| crystal | space group | theory | ε_s | experiment |
|---|---|---|---|---|
| lithium fluoride | - | r2SCAN+D4 | 8.3 | static permittivity = 9.01 (tabulated) |
| boron carbide | Cm | r²SCAN | 7.8 | B4C (rhombohedral, R-3m): static permittivity = 10 |
| 2H-tin disulfide | P-3m1 | GGA-PBE | 12.0 | static permittivity = 17.8 (in the basal plane, infrared reflectivity) |
| chalcopyrite cadmium tin phosphide | - | r2SCAN+D4 | 13.3 | static permittivity = 11.8 (chalcopyrite) |
| BaHo2ZnO5 | Pnma | GGA-PBE | 22.7 | static permittivity = 17.2 (ceramic, at 9.8 GHz) |
| BeTe | F-43m | r2SCAN0 | 7.8 | - |
| MgNb2O6 | Pbcn | B3LYP | 22.7 | static permittivity = 21.4 (ceramic, at microwave frequencies) |
| chalcopyrite cadmium germanium phosphide | I-42d | HSE06+D3 | 11.7 | static permittivity = 12.02 (chalcopyrite) |